| formula | space group | system | functional | remark | result | expt. |
|---|---|---|---|---|---|---|
| trigonal ordered In₀.₂₅Al₀.₇₅N | No. 156 | uniaxial strain ε = -2.4% along [0001] | DFT-PBEsol | - | a-axis length 3.227 Å; c 10.21 Å; density 4.541 g/cm^3; average distance from each atom to its closest neighbor 1.901 Å; shortest Al–neighbor distance in the first coordination shell 1.861 Å; d_max from Al to its first coordination shell 1.936 Å | - |
| tetragonal Zn₈Cr₄Tm | No. 139 | - | DFT-PBE | - | atomic volume 15 Å³ per atom | - |
| orthorhombic CuSnCdO₃ | No. 25 | - | MACE-MPA-0 (machine-learned potential) | - | heat of formation -1.0 eV/atom | - |
| zinc-blende BP | - | - | GFN1-xTB (tight binding) | - | G_Hill 135.0 GPa; E_VRH 317.3 GPa; single-crystal elastic constant C11 304.5 GPa; single-crystal elastic constant C12 92.03 GPa; single-crystal elastic constant C44 158.4 GPa | shear modulus 157 GPa (polycrystal, derived from nanoindentation modulus and X-ray bulk modulus), Young's modulus 362 GPa (polycrystal, nanoindentation), C11 315 GPa (zincblende), C12 100 GPa (293 K), C44 190 GPa (single crystal, picosecond interferometry at room temperature) |
| monoclinic NiPtGeSi | No. 6 | under an applied pressure of 7.5 GPa | rVV10 | - | average DOS within approximately ±0.2 eV of the Fermi level 0.252 states/eV per atom | - |
| tetragonal ordered Hf₀.₅Zr₀.₅C | No. 123 | - | SevenNet-0 (machine-learned potential) | - | heat of formation -0.9 eV/atom | - |
| monoclinic V₂InCsO₇ | No. 13 | - | PBE+U | - | heat of formation -2.3 eV/atom | - |
| monoclinic IrMoGe₂ | No. 4 | - | DFT-r2SCAN | - | average DOS within approximately ±0.2 eV of the Fermi level 0.602 states/eV per atom | - |
| trigonal Zn₆SSe₄Te | No. 156 | - | DFT-PBE | - | density 5.014 g/cm^3; average distance from each atom to its closest neighbor 2.470 Å; a-axis length 4.069 Å; c 20.04 Å; mean distance d_avg of the 4 nearest atoms from the Zn site 2.498 Å | - |
| V6BC3 | P-3m1 | - | DFT-PBE | - | a-axis length 2.942 Å; c 27.66 Å | - |
| orthorhombic BN | No. 42 | - | DFT (LDA) | - | atomic volume 9 Å³ per atom | BN (F-43m): volume 5.91 Å³/atom (diffraction) |
| hexagonal Cu₃PBi | No. 187 | - | PBE+D3 | - | atomic volume 20 Å³ per atom | - |
| WMoPt3Al7 | P312 | - | MACE-MPA-0 (machine-learned potential) | - | heat of formation -0.4 eV/atom | - |
| monoclinic VInMg₂O₆ | No. 9 | +3% equibiaxial strain in (001) | WC | - | calculated VBM–CBM gap 1.8 eV | - |
| α-quartz-type BeF₂ | - | +0.75% equibiaxial strain in (0001) | DFT-PBEsol | - | εs 3 | - |
| hexagonal ZrSc₂Ba | No. 187 | - | DFT-PBE | doubtful | average Fermi velocity 2.119 10⁵ m/s | - |
| C14 Os₂Zr | - | +2.4% equibiaxial strain in (0001) | DFT-r2SCAN | - | a-axis length 5.324 Å; c 8.375 Å; density 15.24 g/cm^3; average distance from each atom to its closest neighbor 2.718 Å; shortest Zr–neighbor distance in the first coordination shell 3.025 Å; d_max from Zr to its first coordination shell 3.266 Å | unstrained Os2Zr (MgZn2 type (C14), P63/mmc): a = 5.189, c = 8.526 Å |
| monoclinic PtWZr₂Si₄ | No. 6 | - | PET-OMat-S (machine-learned potential) | - | atomic volume 17 Å³ per atom | - |
| trigonal Ti₄BNS₂ | No. 164 | - | DFT-r2SCAN | doubtful | average DOS within approximately ±0.2 eV of the Fermi level 0.187 states/eV per atom | - |
| trigonal ZrSSe | No. 156 | uniaxial strain ε = +1.2% along [112̄0] | PET-OMAD-S+D3(BJ) (machine-learned potential) | without LO-TO splitting | highest Γ-point phonon frequency 320 cm⁻¹ | - |
| orthorhombic Al₄Bi₂O₉ | No. 55 | +2% equibiaxial strain in (001) | DFT-PBEsol | - | strain energy per atom 6.345 meV per atom; mean in-plane stress σ∥ (positive = tensile) 4.481 GPa | - |
| trigonal ordered In₀.₂₅Ga₀.₇₅Sb | No. 156 | (0001) biaxial strain, ε∥ = +3%, ε⊥ = 0 | DFT-PBE | - | strain energy per atom 17.13 meV per atom; mean in-plane stress σ∥ (positive = tensile) 2.680 GPa | - |
| VSn₂Se₆ | - | two-dimensional crystal, isotropic in-plane strain of +0.75% | DFT-PBE | - | WF 5.7 eV | - |
| In2Ga2SSe3 | P3m1 | - | MACE-MPA-0 (machine-learned potential) | doubtful: it includes the strain energy of another functional's geometry | heat of formation -0.5 eV/atom | - |
| TiCoNiSi6 | P3m1 | -2% uniaxial strain along [1-100] | AM05 | - | strain energy per atom 2.433 meV per atom; σ (uniaxial, tension positive) -3.151 GPa | - |
| Fe2Co4PbSi | R-3m | - | RPBE | - | average DOS within approximately ±0.2 eV of the Fermi level 0.624 states/eV per atom; spin polarization around the Fermi energy -26.61 %; maximum local spin moment 2.743 Bohr magnetons | - |
| tetragonal V₈CP | No. 123 | under an applied pressure of 6 GPa | PET-OMAD-S (machine-learned potential) | - | atomic volume 13 Å³ per atom | - |
| trigonal ordered MoS₀.₅SeTe₀.₅ | No. 156 | under an applied pressure of 2 GPa | PBE+D3(BJ) | - | volume strain εV -3.445 % | - |
| rhombohedral Co₄FeAgO₈ | No. 160 | - | DFT-r2SCAN | - | maximum local spin moment 3.910 Bohr magnetons | - |
| tetragonal ordered Sr₀.₅Ca₀.₅RuO₃ | No. 121 | -2.4% equibiaxial strain in (001) | DFT-PBE | - | magnetic moment 0.4 Bohr magnetons per atom | - |
| B-Ta₂O₅ | No. 15 | - | vdW-DF-cx | - | atomic volume 12 Å³ per atom | Ta2O5 (Pmmm): volume 12.73 Å³/atom (diffraction) |
| trigonal ordered CdS₀.₇₅Se₀.₂₅ | No. 156 | -1.5% equibiaxial strain in (0001) | optB88-vdW | - | conduction-band effective mass 0.09 m0 | - |